Computed values

When Cd2SeTe (No. 156) is calculated with hybrid DFT (HSE06), the calculated band gap is 1.05 eV.
We ran DFT (r2SCAN) on ZnAl2Te4 (No. 227) and found that its calculated band gap is 0.92 eV.
We ran DFT (LDA) on PbSn2HgTe4 (No. 10) and found that its formation energy is -0.23 eV per atom.
When RbScZnBr3Cl3 (No. 1) is calculated with DFT (r2SCAN) (remark: doubtful), the electron effective mass is 1.79 electron masses.
We ran DFT (r2SCAN) on A-type Y2O3 (P-3m1) and found that its static dielectric constant is 18.8. Measurements on Y2O3 (Ia-3) find a static permittivity of 15 (gate dielectric).
When A15 Ta3Au (Pm-3n) (-0.5% uniaxial strain along [001]) is calculated with hybrid DFT (HSE06), the density of states within about 0.2 eV of the Fermi level is 1.091 states/eV per atom, the energy relative to the unstrained cell is 0.502 meV/atom and the uniaxial stress, positive in tension is -1.837 GPa.
We ran PET-OMat-S (machine-learned potential) on BaCaMgTe3 (No. 63) and found that its lowest optical phonon at the zone centre (negative if imaginary) is 23.54 cm⁻¹.
When Mg5S4Te (No. 119) is calculated with DFT (PBEsol), the electron effective mass is 0.25 electron masses.
We ran DFT (PBEsol) on BaCo2Cu (No. 8) and found that its volume is 19.3 Å³ per atom.
When GaN is calculated with PET-MAD-S 1.6 (machine-learned potential), the volume is 11.4 Å³ per atom. Experiment gives it a volume of 11.52 Å³/atom (diffraction).
We ran DFT (PBEsol) on Mg4TeO7 (No. 146) (remark: doubtful) and found that its electron effective mass is 1.86 electron masses.
When GeBi2Te4 (No. 166) (uniaxial strain ∥ [0001]: -0.5%) is calculated with r2SCAN+rVV10, the energy relative to the unstrained cell is 0.080 meV/atom and the uniaxial stress, positive in tension is -0.159 GPa.
We ran DFT (r2SCAN) on La6Al2CO (No. 225) and found that its volume is 26.9 Å³ per atom.
When Sc6AlN7 (No. 71) ((001) biaxial strain, ε = +1.6%) is calculated with HSE12s, the calculated band gap is 1.29 eV.
When Fe4AsP (No. 74) is calculated with hybrid DFT (HSE06) (remark: not the ground state; doubtful: the cell isn't fully relaxed), the density of states within about 0.4 eV of the Fermi level is 0.349 states/eV per atom, the spin polarisation near the Fermi level is -28.89 % and the largest spin moment on one atom is 3.424 μB.
When H4MgCdO4 (P1) is calculated with AFQMC, the cohesive energy is 3.834 eV/atom.
When BaCa2O3 (No. 71) is calculated with DFT (r2SCAN), the calculated band gap is 3.18 eV.
We ran hybrid DFT (HSE06) on RhSn2 (Fm-3m) (remark: without LO-TO splitting) and found that its highest zone-center phonon is 165 cm⁻¹.
We ran DFT (r2SCAN) on LaZn5P (P4/mmm) and found that its calculated band gap is 0.00 eV.
We ran DFT (r2SCAN) on Li3MoO3F3 (No. 146) (at 4.5 GPa) and found that its lattice constant a is 4.944 Å, its lattice constant c is 13.60 Å, its density is 3.838 g/cm³, its mean distance to the nearest neighbour is 1.856 Å, its shortest distance from Mo to its first shell of neighbours is 1.741 Å and its longest distance from Mo to its first shell of neighbours is 1.741 Å.
We ran SevenNet-l3i5 (machine-learned potential) on Ru3Ga (No. 225) (at the lattice parameters of Fe3Ga) and found that its lowest optical phonon at the zone centre (negative if imaginary) is 174.7 cm⁻¹.
When MgGa2SeS2Te (No. 1) is calculated with PBEsol+D3(BJ), the electron effective mass is 0.21 electron masses.
When GaAl2N3 (No. 44) is calculated with DFT (PBEsol), the transverse speed of sound in a polycrystal is 5.191 km/s and the elastic Debye temperature is 777.5 K.
When Ca2AuO2Cl (R-3m) is calculated with DFT (r2SCAN) (remark: without LO-TO splitting), the highest zone-center phonon is 608 cm⁻¹.